DFT results

Q: What does rVV10 give for C2I4O2Pt2 (C2/c) (+0.8% (010) biaxial strain) (remark: doubtful)?
A: The average electron effective mass is 1.40 m_0.

Q: What does HSE06 give for MnAg5 (Cmmm)?
A: The density of electronic states g(E) within roughly 0.2 eV on either side of the Fermi level is 0.269 states/eV per atom, the spin polarization P close to the Fermi level is -13.30 % and the largest single-site spin moment (m_max) is 4.639 Bohr magnetons.

Task: estimate the HLE17 result for W2MoS2Se2Te2 (P3m1) (-1.5% (0001) biaxial strain).
Answer: R(589 nm) 39.56 %, index of refraction at 589 nm 4.256, imaginary refractive index (589 nm) 0.735, index of refraction at 193 nm 1.597 and imaginary refractive index (193 nm) 2.079

Q: What does TM give for LiCu2TaSeS3 (Imm2)?
A: The computed band-gap energy is 1.81 eV.

Task: estimate the r²SCAN result for BaHfPb2O6 (P4mm).
Answer: computed direct band gap 1.627 eV

Q: What does GGA-PBEsol give for Lu6O3N2 (C2/m) (+0.75% (100) biaxial strain)?
A: The density of electronic states g(E) within roughly 0.4 eV on either side of the Fermi level is 0.322 states/eV per atom, the E_strained − E_unstrained is 1.480 meV atom⁻¹ and the half-trace of the in-plane stress tensor (compression negative) is 2.261 GPa.

Task: estimate the SevenNet-0 (machine-learned potential) result for α-CTa2 (P-3m1).
Answer: cell volume per atom 14.0 A^3/atom
As measured, CTa2 (P-3m1) has a volume of 13.77 Å³/atom (293 K, diffraction).

Q: What does r2SCAN+rVV10 give for B4N2PSb (Cm) (-1% biaxial strain in the (100) plane)?
A: The cell volume per atom is 11.3 A^3/atom.